Calculations on L21 TiCo2Mn (using the MnCo2Sn cell parameters) with revTPSS (remark: doubtful) yield a computed band gap of 0.00 eV.
With DFT-PBEsol, we obtain for tetragonal SnHf2GeO8 (space group I-4m2) a computed band gap of 3.18 eV.
With HSE03+SOC, we obtain for monoclinic ZrHfCa2SbP3 (space group Pm) (under biaxial strain of +0.5% in the (001) plane) a computed band gap of 0.00 eV.
With PBEsol+DMFT, we obtain for SrNbNO2 (space group P4mm) (+1.5% shear strain between [100] and [001]) a computed band gap of 2.28 eV. In the lab, unstrained SrNbNO2 (alloy, I4/mcm) shows a band gap of 1.9 eV (optical absorption edge).
Calculations on tetragonal Nb2YLaO8 (space group I-4) with DFT-HSE06 yield a computed band gap of 5.69 eV.
Calculations on hexagonal AlHf4B2Te (space group P-6m2) with TM yield a computed band gap of 0.00 eV.
Calculations on rhombohedral Sn2Pb3S2Se3 (space group R3m) with DFT-HSE06 yield a computed band gap of 0.46 eV.
With DFT-r2SCAN, we obtain for RaMgSbH (space group P3m1) a computed band gap of 2.17 eV.
Calculations on hexagonal HfTi6SiC4 (space group P-6m2) (using the Ti6AlSiC4 cell parameters) with DFT-HSE06 yield a computed band gap of 0.00 eV.
Calculations on tetragonal Rh2BaAs2 (space group I4/mmm) (using the BaRh2P2 cell parameters) with DFT (LDA) yield a computed band gap of 0.00 eV.
With DFT-PBEsol, we obtain for cubic AlCaF6 (space group Fm-3m) (ε_[111] = +1.5%, uniaxial) a computed band gap of 0.00 eV.
Calculations on orthorhombic MnGeO3 (manganese metagermanate) (space group Pmma) with PBEsol+SOC (remark: not the ground state) yield a computed band gap of 0.00 eV.
With DD-r²SCANH+SOC, we obtain for Al2GaAsP2 (space group I-4m2) a computed band gap of 2.36 eV.
With M06-SX, we obtain for β-NaFeO2-type magnesium silicon nitride (under biaxial strain of +0.8% in the (001) plane) a computed band gap of 5.79 eV. In experiments on unstrained MgSiN2 (Pna21), the band gap is 5.6 eV (X-ray emission and absorption).
Calculations on monoclinic In2Tl3Cl2Br3 (space group Cm) (under biaxial strain of -2.4% in the (001) plane) with DFT-HSE06 yield a computed band gap of 2.29 eV.
Calculations on rhombohedral Be2RbBO3F2 (space group R32) with HSE06@PBE yield a computed band gap of 7.92 eV. Experiment gives it an optical gap of 7.75 eV (UV absorption edge).
Calculations on tetragonal Cu2Se (copper(I) selenide) (space group P4_32_12) (using the Cu2S cell parameters) with DFT-HSE06 yield a computed band gap of 1.51 eV. In experiments on unstrained Cu2Se (phase not stated), the band gap is 1.4 eV.
Calculations on chalcopyrite ZnGeAs2 (space group I-42d) with evGW0@r²SCAN yield a computed band gap of 1.22 eV. Experimentally, it has a band gap of 1.15 eV.
Calculations on Cd3ZnTe4 (space group Amm2) (+3% uniaxial strain along [100]) with DFT (LDA) yield a computed band gap of 0.42 eV.
With PBEsol+D3, we obtain for orthorhombic ZnGa2O4 (zinc gallate) (space group Cmcm) a computed band gap of 1.88 eV.
With DFT-HSE06, we obtain for tetragonal Sr2SiO4 (strontium orthosilicate) (space group I4/mmm) a computed band gap of 5.83 eV.
With DFT-HSE06, we obtain for orthorhombic PbBa2F6 (space group Immm) (under biaxial strain of -0.8% in the (010) plane) a computed band gap of 6.38 eV.
With B3PW91, we obtain for orthorhombic CS2 (carbon disulfide) (space group Cmce) (1.5 GPa) a computed band gap of 3.98 eV.
Calculations on orthorhombic SnInMg2Sr (space group Fmm2) with rMS-RPBEl yield a computed band gap of 0.00 eV.